DFT results

formula, space group, system, lab value, functional, remark, result
HfSe2, P21/c, -, -, DFT-PBEsol, -, B0 58 GPa
gamma-zinc dichloride, -, -, -, SevenNet-0+D3(BJ) (machine-learned potential), -, C44 8.51 GPa; Poisson's ratio νH in the Hill approximation 0.286
CaMg2Sb2, P-3m1, -, volume 28.51 Å³/atom (diffraction), WC, -, mean atomic volume 27.8 Å^3/atom
GaSe4Tl2Y, P2/m, -, -, DFT-PBEsol, -, ΔEf -0.83 eV per atom
AlBiO3, R3m, "(0001) biaxial strain, ε = +1.5%", -, DFT (LDA), -, CBM effective mass 0.26 mₑ
B6N5Sb, Cm, -, -, DFT (LDA), -, ΔEf -0.87 eV per atom
scandium orthoaluminate, C2/m, -, "ScAlO3 (Pnma): volume 9.30 Å³/atom (283 K, diffraction)", PET-OMat-S (machine-learned potential), -, mean atomic volume 11.5 Å^3/atom
Sc2PbS4, Pnma, +3% uniaxial strain along [001], -, DFT-HSE06, -, calculated minimum direct band gap 2.822 eV
HfSi2N4, Cc, -, -, DFT-PBEsol, -, minimum first-shell distance around N 1.670 angstrom; longest N–neighbour distance in the first coordination sphere 1.904 angstrom
CuPt-ordered GaInSb2, -, under 2 GPa, -, DFT-PBEsol, -, volume change -3.874 %
Nb3TiO8, C2/m, -, -, DFT-PBE, doubtful, magnetization M 0.06 μB/atom
AsBaIn, P3m1, -, -, SevenNet-0+D3(BJ) (machine-learned potential), -, lowest optical phonon frequency at Γ (imaginary shown as negative) 74.49 cm⁻¹
SnO2, P213, -, "SnO2 (cassiterite, P42/mnm): density 6.8 g/cm³ (natural mineral, specific gravity)", DFT-PBEsol, -, density ρ 3.893 g/cm^3; mean NN distance 1.929 angstrom; lattice constant a 8.011 angstrom; average distance from the Sn site to its 4 nearest neighbors 1.939 angstrom
GePbSi14, P-42m, -, -, DFT-PBEsol, -, density ρ 3.297 g/cm^3; mean NN distance 2.381 angstrom; lattice constant a 5.533 angstrom; cell parameter along the c axis 11.07 angstrom; average distance from the Pb site to its 4 nearest neighbors 2.577 angstrom
HfTa2NbO8, Imm2, -, -, MACE-MPA-0 (machine-learned potential), -, mean atomic volume 12.3 Å^3/atom
SnSiO4, Cmmm, -0.75% biaxial strain in the (010) plane, -, PW91, -, mean atomic volume 10.3 Å^3/atom
HfPb2Se6Ti, Pmm2, -, -, DFT-PBE, -, calculated energy gap 0.23 eV
CaO6Ru2Sr, P4/mmm, under 8 GPa, -, DFT-PBEsol, -, lattice constant a 3.843 angstrom; cell parameter along the c axis 7.683 angstrom; density ρ 6.231 g/cm^3; mean NN distance 2.074 angstrom
In3N2Sb, P3m1, -, -, DFT (LDA), -, density of electronic states g(E) within roughly 0.4 eV on either side of the Fermi level 0.239 states/eV per atom
Ag9GdMg2, P63/mmc, -, -, PBE+U, -, mean atomic volume 20.4 Å^3/atom
SnGe3Se4, -, "sheet, -0.8% biaxial strain in its plane", -, DFT-PBE, -, "direction-averaged hole mass mh (harmonic mean) 0.182 mₑ; ΔE vs. the undeformed cell 1.047 meV/atom; average in-plane stress σ2D (+ tensile, − compressive) -0.431 N/m"
SSbTeTl, Pmm2, -, -, rVV10, -, mean atomic volume 29.7 Å^3/atom
NaNiSe2, C2/c, "(001) biaxial strain, ε = +1%", -, PET-OMat-S (machine-learned potential), doubtful: it relaxed to a cell whose proportions differ from the given one's by over 8%, mean atomic volume 21.8 Å^3/atom
NiScZn, Cmcm, -, -, PET-OMat-S (machine-learned potential), -, Hill shear modulus 45.90 GPa; VRH Young's modulus 120.0 GPa; Poisson's ratio νH in the Hill approximation 0.307; longitudinal wave speed cL in a polycrystal 5.241 km/s; aggregate shear-wave velocity VS 2.765 km/s; elastic-constant Debye temperature TD 368.5 K
VO2, Pbca, -, VO2 (P21/c): volume 9.84 Å³/atom (diffraction), PET-OMat-S (machine-learned potential), -, mean atomic volume 10.8 Å^3/atom
titania-II, Pbcn, "(010) biaxial strain, ε = -1%", -, GFN1-xTB (tight binding), -, ΔE vs. the undeformed cell 1.640 meV/atom; mean in-plane stress σ∥ (positive = tensile) -2.918 GPa
simple cubic germanium, Pm-3m, -, Ge (Fd-3m): volume 22.63 Å³/atom (diffraction), vdW-DF-cx, -, mean atomic volume 20.2 Å^3/atom
GeO8Si2Sn, P3, -, -, RPBE, doubtful: it includes the strain energy of another functional's geometry, ΔEf -1.92 eV per atom
AlAs4B3, P-43m, "(001) biaxial strain, ε = -4.5%", -, RPBE+D3, -, calculated energy gap 0.42 eV
rock salt calcium sulphide, -, "(001) biaxial strain, ε = -0.75%", unstrained CaS (Fm-3m): smallest direct gap 5.3 eV, PBE0, -, calculated minimum direct band gap 5.024 eV
β-trisilicon tetranitride, P63/m, "-2.4% (10-10) biaxial strain, out-of-plane dimension fixed", unstrained Si3N4 (P63/m): electronic permittivity 4, DFT-r2SCAN, -, mean electronic dielectric constant ε∞ 3.969
Hf2Se8SnZr, I-42m, -, -, SevenNet-0+D3(BJ) (machine-learned potential), -, ΔEf -1.00 eV per atom